First-principles data

K2ZnF4 in Fd-3m was studied in r2SCAN meta-GGA, where its ΔE_f equals -2.76 eV per atom. BAs, doped with 10^19.05 cm⁻³ Be, grown at 900 °C with anion share 1 was studied in VASP (PBEsol) (remark: in holes, at the solubility limit), where its doping limit in cm⁻³ (log10) equals 19.87. Within r2SCAN meta-GGA, HfO2: the (−111) surface of monoclinic HfO2 with 2 F and 2 H added, and 1 O removed, structure fc70f2 is found to have an E − E_start of -3.25 eV. The (104) surface of ReRh2Pt in P4mm was studied in RPBE, where its ΔE_N (RPBE) equals -0.96 eV, its ΔE_O (RPBE) equals -0.64 eV and its difference in energy of adsorption (N minus O) at the GGA-RPBE level equals -0.32 eV. AgAlTe2 in I-42d was studied in r2SCAN+rVV10, where its volume equals 30.2 Å³ per atom. In the lab, it shows a volume of 29.31 Å³/atom (diffraction). Within HSE06 hybrid DFT, InAlS2 in P21/c is found to have a calculated smallest valence-to-conduction band separation at the same k-point of 2.08 eV. Within the study of a defect (r2SCAN+rVV10, against HSE06's band edges), a P-for-S substitution (P_S) in Al2TeS2 in Cc is found to have a mid-gap defect formation energy in the most favourable chemical-potential limit of -0.11 eV. SrLaBiTe in P4/mmm was studied in r2SCAN+rVV10, where its net magnetization equals 0.00 μB per atom.